Simulation summary

compound & space group & case & measured & method & volume [A^3/atom] \\
\hline
Pt2RhCu5 & I4/mmm, tetragonal & - & - & GGA-PBEsol & 12.7 \\
ordered WSi0.75Ge1.25 & Imm2, orthorhombic & - & - & r²SCAN+SOC & 14.4 \\
SnPtS3Se & Cm & +3% uniaxial strain along [001] & - & rVV10 & 22.8 \\
rock-salt AgCl & - & - & volume = 21.33 Å³/atom (diffraction) & PET-OMAD-S (machine-learned potential) & 20.2 \\
HfPt2S2Se4 & C2/m, monoclinic & - & - & HSE06+D3(BJ) & 20.5 \\
ordered AlP0.4As0.6 & I-4m2, tetragonal & at 3 GPa & - & r²SCAN+D4 & 21.0 \\
Na2AlGaSe4 & I-42m, tetragonal & - & - & TM & 22.1 \\
VCuAl2 & P4/mmm & - & - & r²SCAN & 13.4 \\
Na2AcYTe4 & P2/m & - & - & MS0 & 34.3 \\
Nb2S3O & Pm, monoclinic & - & - & r²SCAN+D3(BJ) & 18.5 \\
ZrTiSe3S3 & Pm, monoclinic & - & - & r²SCAN+D3(BJ)-ATM & 21.3 \\
Zr3InN & Pmmm, orthorhombic & - & - & WC & 18.4 \\
AgPt & P4/nmm, tetragonal & - & - & PET-OMAD-S (machine-learned potential) & 15.7 \\
beta-NbNO & - & - & volume = 10.65 Å³/atom (diffraction) & BLYP+U & 11.5 \\
chalcopyrite CuGaSe2 & - & -1.6% axial strain in the [100] direction & unstrained CuGaSe2 (I-42d): volume = 21.76 Å³/atom (293 K, diffraction) & CHGNet 0.3.0+D3(BJ) (machine-learned potential) & 21.6 \\
ordered Mg0.5Hg0.5O & Pmmn, orthorhombic & - & - & r²SCAN & 12.4 \\
CaCdZn2S4 & Amm2, orthorhombic & - & - & r²SCAN & 23.5 \\
VNO & P21/c & - & - & GGA-PBEsol & 8.8 \\
KBa2ReO6 & Fm-3m & - & - & HSE & 16.1 \\
CaMgO2 & P4/nmm, tetragonal & - & - & MACE-MPA-0 (machine-learned potential) & 13.3 \\
Mg2Y3Sc & P4/mmm, tetragonal & -3% axial strain in the [100] direction & - & r²SCAN & 28.1 \\
Ti3Mn2Fe & P4/mmm, tetragonal & (001) biaxial strain, ε = +3% & - & GGA-PBEsol & 13.2 \\
Al2Ga3N4P & Imm2 & - & - & HSE & 12.5 \\
Mg6Se5O & P31m & - & - & r²SCAN & 23.0 \\